First-principles data

magnesium metastannate (space group Cmcm, #63) by PBEsol → atomic volume 10.9 Å³/atom
MgCa<sub>4</sub>SrO<sub>6</sub> (space group C2/m, #12) by MS-PBEl → 50th-percentile optical transition energy 9.459 eV
Fe<sub>5</sub>Mn<sub>2</sub>Ti (space group I4/mmm, #139), P = 10 GPa by LDA → theoretical bandgap energy 0.00 eV
Au<sub>4</sub>B (space group R-3m, #166) by LDA → near-Fermi-level density of states (DOS, window half-width ≈ 0.2 eV) 0.331 states/eV per atom
titanium(IV) selenide (space group Pbcn, #60) by r²SCAN → mass density 5.151 g/cm^3, nearest-neighbor distance averaged over all atoms 2.469 Å, a-axis lattice constant 5.727 Å, b-axis length 7.380 Å, unit-cell parameter c 6.280 Å, average Ti-site bond length (6 nearest neighbors) 2.558 Å [experimental value: TiSe2 (hexagonal, P-3m1): density 5.26 g/cm³]
VHfSb (space group I4/mmm, #139) by HSE06 → wavenumber of the lowest-lying optical phonon at the Brillouin zone centre (negative if imaginary) 77.47 cm^-1
Zr3Ru2Pt (space group P4/mmm), +1% biaxial strain in the (001) plane by PBEsol → near-Fermi-level density of states (DOS, window half-width ≈ 0.2 eV) 0.703 states/eV per atom, avg. in-plane stress (+ = tension) 1.852 GPa
Zn<sub>2</sub>N (space group P4<sub>2</sub>/mnm, #136) by PET-OMat-S (machine-learned potential) → enthalpy of formation 0.32 eV/atom
WC-type vanadium monocarbide by LDA → near-Fermi-level density of states (DOS, window half-width ≈ 0.2 eV) 1.123 states/eV per atom, avg. Fermi velocity v<sub>F</sub> 2.499 10⁵ m/s, maximum atom-resolved spin moment 0.000 μB
WHfO<sub>5</sub> (space group C2/m, #12), 86% unlike-species pairs, Cm ordering by SevenNet-0 (machine-learned potential) → isotropic aggregate V<sub>S</sub> 3.004 km/s, θ<sub>D</sub>^el 412.0 K
B<sub>4</sub>BiAsSb<sub>2</sub> (space group Amm2, #38) by PBEsol → average electron effective mass 0.31 m0
Zn<sub>3</sub>STe<sub>2</sub> (space group I2<sub>1</sub>2<sub>1</sub>2<sub>1</sub>, #24) by PET-OMat-S (machine-learned potential) → Hill shear modulus 26.90 GPa, VRH-averaged elastic modulus E 69.03 GPa, largest normal-mode wavenumber at the simulation cell's Brillouin-zone center 255.8 cm^-1, energy per atom referenced to the C222 atomic arrangement 3.737 meV/atom, Poisson's ratio (Voigt–Reuss–Hill average) 0.283, polycrystalline longitudinal elastic wave velocity v<sub>l</sub> 3.969 km/s
Sn4S6TeSe (space group Pm) by rev-vdW-DF2 → atomic volume 25.6 Å³/atom
Sn<sub>4</sub>Pt (space group Ccce, #68) by r²SCAN → atomic volume 24.0 Å³/atom [experimental value: volume 23.39 Å³/atom (diffraction)]
Bi2OS2 (space group P4/nmm) by r²SCAN → directional harmonic mean hole mass ⟨1/m<sub>h</sub>*⟩⁻¹ 0.178 m0
Sr<sub>4</sub>CaO<sub>5</sub> (space group C2/m, #12) by r²SCAN → enthalpy of formation -3.04 eV/atom